## GeSiO<sub>4</sub> (P-42<sub>1</sub>m, No. 113), under uniaxial strain of +1.5% in the [001] direction
rigid-ion Morse (force field) results
volume: 9 Å³/atom

## HgTe (F-43m)
r2SCAN meta-GGA results
volume: 36 Å³/atom
measured: volume = 33.85 Å³/atom (diffraction)

## SnSiO4 (P21), -1.5% biaxial strain in the (010) plane, other dimensions held
GGA-PBEsol results
electron effective mass: 0.51 m_e

## Ta<sub>2</sub>Zn<sub>2</sub>O<sub>7</sub> (C2/m, No. 12)
GGA-PBE results
density: 6.516 g/cm³
mean distance to the nearest neighbour: 1.896 Å
lattice constant a: 6.792 Å
lattice constant b: 8.675 Å
lattice constant c: 5.398 Å
β of the conventional cell: 104.3 °